Calculated properties

In the lab, AlN (F-43m) shows a smallest direct gap of 5.93 eV (film, spectroscopic ellipsometry). In the lab, AlN (wurtzite, P63mc) shows a band gap of 6.2 eV (300 K, direct). Within HSE06, rock-salt aluminium nitride is found to have a calculated least direct gap of 7.27 eV and a calculated band gap with spin-orbit coupling of 6.07 eV.
TlPuS2 (P63/mmc) was studied in HSE06, where its calculated least direct gap equals 2.62 eV.